{"compound": "tetragonal potassium metaniobate", "system": "-4.5% uniaxial strain along [001]", "method": "optB88-vdW", "energy relative to the unstrained structure [meV/atom]": 18.60, "uniaxial stress (+ tensile, − compressive) [GPa]": -13.08}
{"compound": "Ba2HfTaO6", "space_group": "Fm-3m", "method": "DFT-LDA", "enthalpy of formation [eV/atom]": -3.55}
{"compound": "trigonal elemental selenium", "space_group": "P3121", "system": "+1.12% shear strain between [0001] and [1-100]", "method": "GW (G₀W₀@HSE06)", "theoretical direct band gap [eV]": 2.059, "experimental value": "unstrained Se (P3221): smallest direct gap = 1.95 eV (at an unstated temperature)"}
{"compound": "TiSnPtSe6", "space_group": "P3m1", "system": "+2.4% biaxial strain in the (0001) plane", "method": "HSE06+D3(BJ)", "density of states N(E) averaged over approximately E_F ± 0.2 eV [states/eV per atom]": 0.114, "energy relative to the unstrained structure [meV/atom]": 12.13, "mean in-plane normal stress in the tension-positive convention [GPa]": 3.614}
{"compound": "ordered In0.2Al0.8N", "space_group": "Imm2", "method": "DFT-LDA", "theoretical band gap [eV]": 2.41, "experimental value": "In0.2Al0.8N (alloy, P63mc): band gap = 4.24 eV (film, along c, 300 K, spectroscopic ellipsometry)"}
{"compound": "CdHg3S4", "space_group": "R3m", "system": "at 0.5 GPa", "method": "DFT (PBEsol)", "remark": "without LO-TO splitting", "top zone-centre optical mode [cm^-1]": 292}
{"compound": "YTaGa", "space_group": "P4/nmm", "system": "on the lattice of ScTaGa", "method": "HSE12s", "theoretical band gap [eV]": 0.00}
{"compound": "OsSi4P4", "space_group": "P1", "method": "DFT (PBEsol)", "average volume per atom [A^3/atom]": 16.7}
{"compound": "Rb4I3BrF4", "space_group": "Amm2", "system": "+0.5% uniaxial strain along [001]", "method": "HSE06 hybrid DFT", "theoretical band gap [eV]": 2.61}
{"compound": "BaSe2Te", "space_group": "Cc", "method": "PET-MAD-S 1.6+D3(BJ) (machine-learned potential)", "remark": "doubtful: it relaxed to a cell whose proportions differ from the given one's by over 8%; without LO-TO splitting", "top zone-centre optical mode [cm^-1]": 217}
{"compound": "CaZrPbO5", "space_group": "P-1", "system": "+2.4% uniaxial strain along [100]", "method": "DFT (PBEsol)", "static dielectric constant κ": 43.5}
{"compound": "AlBP2", "space_group": "P3m1", "system": "+1% uniaxial strain along [1-100]", "method": "r2SCAN meta-GGA", "theoretical direct band gap [eV]": 1.490}
{"compound": "CoPd2Ni", "space_group": "P4/mmm", "method": "DFT (PBEsol)", "min. optical phonon freq. at Γ (imag. as negative) [cm^-1]": 141.1}
{"compound": "NiSnF6", "space_group": "R-3", "system": "at 10 GPa", "method": "WC+U", "net magnetization [μ_B/atom]": 0.25}
{"compound": "LaMn2Ge2N", "space_group": "Cmmm", "system": "+2% biaxial strain in the (001) plane, other dimensions held", "method": "PET-OMat-S (machine-learned potential)", "maximum zone-centre phonon frequency ω_max of the modelled cell [cm^-1]": 392.0, "energy relative to the unstrained structure [meV/atom]": 10.89, "mean in-plane normal stress in the tension-positive convention [GPa]": 5.455}
{"compound": "hexagonal La2O3", "space_group": "P-3m1", "method": "r2SCAN meta-GGA", "average volume per atom [A^3/atom]": 16.4, "experimental value": "La2O3 (Ia-3): volume = 18.62 Å³/atom (diffraction)"}